{"formula": "orthorhombic BiAlGaAs", "sg": "I212121, #24", "xc": "DFT (PBEsol)", "volume per atom [Å³/atom]": 27}
{"formula": "ST12 germanium", "measured": "volume = 20.45 Å³/atom (diffraction)", "xc": "PET-OMat-S (machine-learned potential)", "volume per atom [Å³/atom]": 22}
{"formula": "rhombohedral AlInO3", "sg": "R3c, #161", "xc": "SevenNet-l3i5 (machine-learned potential)", "volume per atom [Å³/atom]": 11}
{"formula": "monoclinic hexaindium heptasulfide (In6S7)", "sg": "P21/m, #11", "measured": "volume = 22.86 Å³/atom (diffraction)", "xc": "PET-OMat-S (machine-learned potential)", "volume per atom [Å³/atom]": 24}
{"formula": "MgCdGe2As4", "sg": "I-4", "xc": "DFT (PBEsol)", "volume per atom [Å³/atom]": 25}
{"formula": "monoclinic IrTiZr2Hf4Si8", "sg": "Pm, #6", "xc": "PET-OMat-S (machine-learned potential)", "volume per atom [Å³/atom]": 17}
{"formula": "tetragonal ordered Ga0.5Al0.5P", "sg": "P-4m2, #115", "xc": "DFT (PBE)", "volume per atom [Å³/atom]": 21}
{"formula": "cubic ordered Na0.75Li0.25Br", "sg": "P-43m, #215", "xc": "DFT (PBE)", "volume per atom [Å³/atom]": 33}
{"formula": "tetragonal CrAg3O4Br", "sg": "P4/nmm, #129", "xc": "DFT-LDA", "volume per atom [Å³/atom]": 15}
{"formula": "monoclinic Ga2ZnLi6", "sg": "C2/m, #12", "xc": "DFT (PBEsol)", "volume per atom [Å³/atom]": 17}
{"formula": "BaPbTi2O6", "sg": "I4mm", "xc": "DFT (PBEsol)", "volume per atom [Å³/atom]": 13}
{"formula": "tetragonal ordered Al0.5In0.5", "sg": "P4/mmm, #123", "xc": "DFT-LDA", "volume per atom [Å³/atom]": 20}
{"formula": "hexagonal Pd3Pt3SiGe2", "sg": "P-6, #174", "xc": "DFT (PBEsol)", "volume per atom [Å³/atom]": 15}
{"formula": "monoclinic PbSn2SiGe4", "sg": "Pm, #6", "xc": "PET-MAD-S 1.6 (machine-learned potential)", "volume per atom [Å³/atom]": 28}
{"formula": "monoclinic Al2In3ScN6", "sg": "Cm, #8", "xc": "DFT (r2SCAN)", "volume per atom [Å³/atom]": 14}
{"formula": "HfTe5", "sg": "Cmcm", "measured": "volume = 32.95 Å³/atom (diffraction)", "xc": "PET-OMAD-S+D3(BJ) (machine-learned potential)", "volume per atom [Å³/atom]": 29}
{"formula": "langasite-type Zn3Ba3P2TeO14", "measured": "volume = 14.28 Å³/atom (293 K, diffraction)", "xc": "PBE+D3", "volume per atom [Å³/atom]": 15}
{"formula": "hexagonal columbium carbide (NbC)", "sg": "P-6m2, #187", "measured": "NbC (Fm-3m): volume = 11.16 Å³/atom (diffraction)", "xc": "DFT (PBEsol)", "volume per atom [Å³/atom]": 11}
{"formula": "CdI2-type platinic oxide", "xc": "SevenNet-l3i5+D3(BJ) (machine-learned potential)", "volume per atom [Å³/atom]": 12}
{"formula": "orthorhombic Cu3BrI2", "sg": "Imm2, #44", "xc": "PET-OMAD-S (machine-learned potential)", "volume per atom [Å³/atom]": 25}
{"formula": "orthorhombic Zr2Ca2SO5", "sg": "Pmn21, #31", "xc": "SevenNet-l3i5 (machine-learned potential)", "volume per atom [Å³/atom]": 15}
{"formula": "monoclinic PtCoSi2", "sg": "P21, #4", "xc": "DFT (PBEsol)", "volume per atom [Å³/atom]": 12}
{"formula": "In2GaAsSb2", "sg": "Imm2", "xc": "MACE-MPA-0 (machine-learned potential)", "volume per atom [Å³/atom]": 32}
{"formula": "Ta3Nb3C2N", "sg": "P3", "xc": "DFT (r2SCAN)", "volume per atom [Å³/atom]": 14}
{"formula": "orthorhombic ordered Ta0.5Nb0.5As0.5P0.5", "sg": "Imm2, #44", "xc": "SevenNet-l3i5 (machine-learned potential)", "volume per atom [Å³/atom]": 17}
{"formula": "orthorhombic ordered YTa0.5Nb0.5O4", "sg": "Immm, #71", "xc": "MACE-MPA-0 (machine-learned potential)", "volume per atom [Å³/atom]": 14}
{"formula": "3R graphite (carbon)", "measured": "volume = 8.74 Å³/atom (diffraction)", "xc": "DFT-LDA", "remark": "doubtful: the k-mesh, or the interpolation on it, may be too coarse", "volume per atom [Å³/atom]": 8}
{"formula": "orthorhombic Ag2Cu2SO", "sg": "Cmm2, #35", "xc": "MACE-MPA-0 (machine-learned potential)", "volume per atom [Å³/atom]": 19}
{"formula": "trigonal HgCd2S3", "sg": "P3m1, #156", "xc": "Stillinger-Weber (force field)", "volume per atom [Å³/atom]": 25}
{"formula": "trigonal tin(IV) oxide (SnO2)", "sg": "P3121, #152", "measured": "SnO2 (P42/mnm): volume = 11.91 Å³/atom (diffraction)", "xc": "DFT-LDA", "volume per atom [Å³/atom]": 15}
{"formula": "monoclinic ordered Sc0.6In0.4N", "sg": "C2/m, #12", "xc": "PET-MAD-S 1.6 (machine-learned potential)", "volume per atom [Å³/atom]": 12}
{"formula": "orthorhombic ordered CsPbCl1.5Br1.5", "sg": "Amm2, #38", "xc": "PW91", "volume per atom [Å³/atom]": 38}